With our DFT code (PBE-D4), we obtain for SiO2 (CFI framework, T = 250 K, p = 1 bar) (CF4, no co-adsorbates) a Q_ads of 24.9 kJ/mol and an activation barrier for diffusion in the crystal of 1.06 RT.

Calculations on B2 In1 Ti2 in P-6m2 with DFT (PBE) yield a formation energy from the elements of -0.74 eV/atom.

With RPBE, we obtain for the Al1 Si1 Sr1(0001) surface in P-6m2 an Ea(NH3(g) dissociative adsorption, RPBE) of 0.41 eV, a RPBE activation energy for NH3* dissociation of 1.11 eV, a DFT-RPBE transition state energy for dissociative chemisorption of NH3 of 0.41 eV, a non-dissociative NH3 adsorption energy with the RPBE functional of -0.70 eV and a RPBE dissociative adsorption energy of NH3 (adjacent fragments) of 0.08 eV.

With r2SCAN meta-GGA, we obtain for K1 Lu1 O2 in R-3m a computed band gap of 4.27 eV.

Calculations on Br1 Se1 Ti1 in P2_1/m with r²SCAN+rVV10 yield an exfoliation energy per unit area of 17.4 meV Å⁻².

Calculations on I-copper tungsten sulfide in I-42m with r²SCAN+rVV10 yield a formation energy from the elements of -0.53 eV/atom.

Calculations on half-Heusler TaIrSn with r2SCAN meta-GGA yield a formation energy from the elements of -0.62 eV/atom.

Calculations on Zn-doped GaSb (10^19.3 cm⁻³) grown at 525 °C with an anion share of 0.5 with our DFT code (r²SCAN) (remark: an upper limit) yield a base-10 logarithm of the compensating charge per cubic centimeter of 12.

With r2SCAN meta-GGA, we obtain for Na3ScF6 (sodium hexafluoroscandate) in Fm-3m a calculated density of 2.66 g/cm³, an energy above the convex hull of competing phases of 118 meV per atom and a cohesive energy Ec of 4.65 eV/atom. In the lab, Na3ScF6 (β, P21/c) shows a density of 2.87 g/cm³ (X-ray density, X-ray diffraction).

Calculations on the Pt/Ru/Ir(111) surface strained by +2% and held at 50 °C with VASP (RPBE) yield a lowest exchange energy Eex with the second layer of 0.65 eV, an adsorption energy (ΔE_ads) for CO of -1.06 eV and a ν_C–O (on-top CO) of 2069 cm-1.

With r2SCAN meta-GGA, we obtain for Al5 Mo1 in R-3c a calculated density of 4.22 g/cm³, a cohesive energy Ec of 4.19 eV/atom and a Fermi-level density of states of 0.229 per eV per atom. Measurements on Al5 Mo1 (phase not stated) find a density of 3.981 g/cm³ (X-ray).

With VASP (PBEsol), we obtain for beryllium-doped GaAs containing 35 mol% GaP, with a dopant concentration of 10^18.3 cm⁻³, after growth in 10^−1 bar of hydrogen at 720 °C and anion share 0.75 followed by annealing at 550 °C a log10 p (cm^-3) of 18.25, an acceptor depth of 0.0268 eV, a base-10 logarithm of the compensating charge per cubic centimeter of 14.17 and a supersaturation (μ − μ_sat) of -0.752 eV.

Calculations on Ag1 La1 O4 Ti1 in P4/nmm with r2SCAN meta-GGA yield a computed band gap of 1.93 eV.

Calculations on Br1 C1 Y1 in C2/m with r²SCAN+D4 yield a magnetic moment per atom of 0.00 μB per atom.

Calculations on Al1 Cs2 K1 O3 in C2/m with r2SCAN meta-GGA yield a calculated density of 4.33 g/cm³ and a cohesive energy Ec of 4.15 eV/atom.

With HSE06 defect energies with mass action, we obtain for Nb-doped MoSe2 (10^19.8 cm⁻³) grown at 1100 °C with an anion share of 0.65 a log10 p (cm^-3) of 18.79, a log10 of the solubility limit in cm⁻³ of 20.94 and a supersaturation (μ − μ_sat) of -0.796 eV.

Calculations on Zn(OH)F (zinc hydroxyfluoride) in Pnma with r²SCAN+rVV10 yield a calculated density of 4.59 g/cm³, an energy above the convex hull of competing phases of 28 meV per atom and a cohesive energy Ec of 3.76 eV/atom.

Calculations on Ca1 Hg1 O2 in P6_3/mmc with HSE06 hybrid DFT yield a computed direct gap Eg^dir of 3.98 eV.

With r²SCAN+rVV10, we obtain for Mo2 Ru1 Se4 in P-1 a formation energy from the elements of -0.66 eV/atom.

Calculations on Pt1 Te5 in C2/m with r²SCAN+D4 yield a magnetic moment per atom of 0.00 μB per atom.

With r2SCAN meta-GGA, we obtain for Gd3 O6 Y1 in R-3 a calculated density of 7.00 g/cm³, an energy above the convex hull of competing phases of 15 meV per atom and a cohesive energy Ec of 7.07 eV/atom.

With r²SCAN+D4, we obtain for Ag1 F1 O1 in P2_1/c a calculated density of 6.00 g/cm³ and an energy above the convex hull of competing phases of 200 meV per atom.

With r2SCAN meta-GGA, we obtain for Ge3 Ir1 Nd1 in I4mm a calculated density of 9.40 g/cm³, an energy above the convex hull of competing phases of -13 meV per atom and a Fermi-level density of states of 0.26 per eV per atom.

Calculations on germanium alloyed with 37% silicon and grown at 800 °C with 10^19.95 gallium atoms per cubic centimeter with HSE (25% exact exchange in Si, 33% in Ge) defect energies in mass action yield a log10 p (cm^-3) of 19.95, a log10 of the solubility limit in cm⁻³ of 20.31 and a supersaturation (μ − μ_sat) of -0.187 eV.

Calculations on Br1 Cl1 Nb2 O4 in Pmn2_1 with r²SCAN+rVV10 yield an atomic volume of 16.6 A^3/atom.

With a Pourbaix diagram (r²SCAN, with tabulated energies of ions and oxides), we obtain for Ga1 Li1 O4 Zn2 in Pc (pH: 7) an aqueous decomposition free energy ΔG_pbx at 1.23 V and pH 7 of 0.14 eV/atom, a fraction of non-O, non-H atoms dissolved or released as gas at pH 7 and 1.23 V of 62 % and a volume ratio of oxygen-containing solid products to the parent phase at pH 7 and 1.23 V of 0.4.

Calculations on AlSb on GaSb at −2.25% strain, cation first with our DFT code (r²SCAN) (remark: positive if it keeps its carrier in the second material) yield a valence band offset of 0.350 eV and a CBM offset of 0.297 eV.

With our DFT code (PBE), we obtain for Os3Ge/Os(0001) at +2% strain, 285 °C a d-band center of -1.64 eV, a lowest exchange energy Eex with the second layer of 1.61 eV, an adsorption energy (ΔE_ads) for CO of -1.98 eV and a ν_C–O (on-top CO) of 2003 cm-1.

Calculations on Ge1 Na2 O5 Ti1 in P4/nmm with r2SCAN meta-GGA yield a magnetic moment per atom of 0.00 μB per atom.

Calculations on Ag1 Li3 O2 in Ibam with r2SCAN meta-GGA yield a computed band gap of 1.97 eV.

Calculations on YZrTi2Si2 in P4/nmm with PET-OMat, Reuss's bound at 300 K, on a structure that the potential relaxed and DFT didn't yield a MLFF Reuss bound on the bulk modulus at T = 300 K of 91.7 GPa.

Calculations on the neutral OV center in 3C-SiC with Sn at the cap site under (+1.6, +1.2, −1.2)% strain with our DFT code (r²SCAN) yield a zero-phonon line of 1.268 eV and a total Huang–Rhys factor S of 1.51.